DFT results

When In3P2As [P3m1] (-1.5% isotropic strain within the (0001) plane) is calculated with GFN1-xTB (tight binding), the strain-induced change in total energy is 4.093 meV atom⁻¹ and the average in-plane stress (tensile positive) is -1.637 GPa.

We ran LDA on ordered W0.5Mo0.5O2 [P-6m2] and found that its reciprocal of the direction-averaged inverse hole effective mass is 0.496 m_e.

We ran GGA-PBEsol on CuTi [P-6m2] (at p = 10 GPa) and found that its lattice parameter a is 2.578 Å, its lattice constant c is 4.454 Å, its density is 7.216 g/cm³, its average distance from each atom to its closest neighbor is 2.578 Å, its min. Cu–1NN distance is 2.578 Å and its maximum first-shell bond length around copper is 2.679 Å. Experiment gives CuTi (amorphous) at ambient pressure a density of 6.25 g/cm³.

When η-Sn4Au [Ccce] (-0.5% isotropic strain within the (001) plane) is calculated with PBEsol+D3(BJ), the calculated E_g is 0.0 eV.

When rock-salt LaS [Fm-3m] is calculated with MS2, the DOS within ~0.2 eV of E_F is 0.532 states/eV per atom and the average band velocity magnitude at E_F is 7.506 10⁵ m/s.

We ran GGA-PBE on Na3AsS4 [I-43m] (on the lattice of Na3SbS4) and found that its calculated E_g is 1.4 eV.

When Ga6SbPSe4 [C2/m] is calculated with GGA-PBE, the DOS within ~0.4 eV of E_F is 0.306 states/eV per atom.

When reidite (ZrSiO4) [I41/a] (-1% isotropic strain within the (001) plane) is calculated with GGA-PBE, the mean atomic volume is 10 Å^3/atom. As measured, unstrained ZrSiO4 (I41/a) has a volume of 10.09 Å³/atom (diffraction).

When ordered MoS1.5Te0.5 [P3m1] is calculated with PET-OMat-S (machine-learned potential) (remark: doubtful: it includes the strain energy of another functional's geometry), the ΔE_f is -0.7 eV atom⁻¹.

We ran LDA on Sc2GaAlN4 [C2/m] and found that its reciprocal of the direction-averaged inverse hole effective mass is 0.633 m_e.

When perovskite ZnKF3 is calculated with GW (G0W0@PBE), the calculated lowest direct bandgap is 8.907 eV.

When ordered Cd0.5Hg0.5S [Cm] is calculated with PET-OMat-S (machine-learned potential), the mean atomic volume is 27 Å^3/atom.

When AlGaO3 [Cm] is calculated with GGA-PBEsol, the ΔE_f is -2.5 eV atom⁻¹.

We ran LDA on As2STe2 [R3m] (remark: doubtful: the gap is so narrow that the bands may be inverted) and found that its reciprocal of the direction-averaged inverse hole effective mass is 0.046 m_e.

When CaHgSTe [P4/mmm] (at p = 1.5 GPa) is calculated with GGA-PBE, the mean atomic volume is 27 Å^3/atom.

We ran SevenNet-l3i5 (machine-learned potential) on TiHfSrPbO6 [Pmm2] (remark: doubtful: the cell is unstable against strain in DFT) and found that its Voigt–Reuss–Hill shear modulus is 51.06 GPa and its Hill Young's modulus E_H is 134.3 GPa.

When Sc2In2AlN5 [C2/m] (+1.5% uniaxial strain along [010], other dimensions held) is calculated with CHGNet 0.3.0 (machine-learned potential), the strain-induced change in total energy is 1.907 meV atom⁻¹ and the σ (uniaxial, tension positive) is 3.352 GPa.

When Na2Y2V3O10 [I4/mmm] is calculated with PBE+U, the mean atomic volume is 12 Å^3/atom.

We ran PET-MAD-S 1.6+D3(BJ) (machine-learned potential) on Ga2NP [P3m1] and found that its mean atomic volume is 15 Å^3/atom.

When La3InC [Pm-3m] is calculated with LAK (remark: doubtful: it includes the strain energy of another functional's geometry), the ΔE_f is -0.5 eV atom⁻¹.

We ran GGA-PBEsol on SnPb2Se3 [Pmmm] (at p = 1.5 GPa) and found that its lattice parameter a is 3.641 Å, its lattice parameter b is 7.291 Å, its lattice constant c is 10.94 Å, its density is 8.805 g/cm³, its average distance from each atom to its closest neighbor is 3.134 Å and its min. Pb–1NN distance is 3.145 Å.

We ran PBE+D3(BJ) on ZrSSe [P3m1] and found that its Voigt–Reuss–Hill shear modulus is 21.50 GPa, its Hill Young's modulus E_H is 54.04 GPa, its C11 is 116.3 GPa, its C12 is 23.00 GPa and its C13 is 12.15 GPa.

We ran r²SCAN on MoNb2ZrN4 [Cm] (+1% isotropic strain within the (100) plane) and found that its maximum first-shell bond length around zirconium is 2.324 Å and its relative change in the (100) interplanar spacing is -0.569 %.

We ran GGA-PBEsol on Ca3BPO3 [P63/mmc] and found that its calculated E_g is 2.4 eV.